Compound	Space group	Case	Method	Remark	Result	measured
Sc6Cr2CN	No. 225	-	PET-OMat-S (machine-learned potential)	-	formation energy per atom -0.33 eV per atom	-
Ge2CO6	C2	-	r2SCAN meta-GGA	-	polycrystalline shear wave velocity 3.250 km s⁻¹; Debye temperature from elastic wave velocities 482.7 K	-
Fe2CoNi	No. 123	-	PET-OMat-S (machine-learned potential)	without LO-TO splitting	highest Γ-point phonon frequency 252 cm⁻¹	-
TaGeSi	No. 153	+2% equibiaxial strain in (11-20)	DFT (PBEsol)	-	density of states within about 0.2 eV of the Fermi energy 0.404 states/eV per atom; strain energy per atom 15.49 meV/atom; mean in-plane stress σ_∥ (positive = tensile) 8.002 GPa	-
Ta4WTi2C7	Cm	-	r2SCAN meta-GGA	-	formation energy per atom -0.74 eV per atom	-
WVO4	Cmmm	-	DFT (PBEsol)	doubtful: it includes the strain energy of another functional's geometry	formation energy per atom -2.21 eV per atom	-
wurtzite GaP	No. 186	-	DFT (PBEsol)	-	minimum optical phonon frequency ω_min at the Γ point (imaginary modes negative) 73.20 cm⁻¹	-
TaW	No. 129	-	DFT (PBE)	-	density of states within about 0.2 eV of the Fermi energy 0.640 states/eV per atom; ⟨v_F⟩ 6.763 10⁵ m/s; Drude plasma energy ħω_p averaged over directions 7.381 eV; basal-plane Drude plasma energy ħω_p 7.516 eV; c-axis Drude plasma frequency 7.104 eV; product of resistivity and electron mean free path, averaged over directions 7.218 10⁻¹⁶ Ω m²	-
TaWAs2	No. 25	-2.4% equibiaxial strain in (100)	PET-OMat-S (machine-learned potential)	without LO-TO splitting	highest Γ-point phonon frequency 275 cm⁻¹	-
15R-ZnS	-	starting from R3m structure 2	MACE-MPA-0 (machine-learned potential)	-	average volume per atom 20.2 A^3/atom	volume = 19.85 Å³/atom (15-layer polytype, diffraction)
Ta2MoHg	Fm-3m	-	DFT-LDA	doubtful	electronic density of states at the Fermi level N(E_F) 0.281 states/eV per atom; ⟨v_F⟩ 2.462 10⁵ m/s	-
Lu2CdS4	Fd-3m	+1.6% biaxial strain in the (001) plane	DFT (PBE)	-	strain energy per atom 2.726 meV/atom; mean in-plane stress σ_∥ (positive = tensile) 1.194 GPa	-
MoSn2	No. 180	+1.6% equibiaxial strain in (0001)	DFT (PBEsol)	without LO-TO splitting	highest Γ-point phonon frequency 209 cm⁻¹	-
ZrHf2N4	No. 160	-	r2SCAN meta-GGA	-	harmonic average of the effective mass of holes over crystal directions 0.635 m0	-
beta-Ge3N4	P63/m	+2% biaxial strain in the (0001) plane	PET-OMAD-S (machine-learned potential)	-	average volume per atom 12.8 A^3/atom	-
Te2MoO9	Cmmm	-	DFT (PBE)	doubtful: the gap is so narrow that the bands may be inverted	harmonic average of the effective mass of holes over crystal directions 1.607 m0	-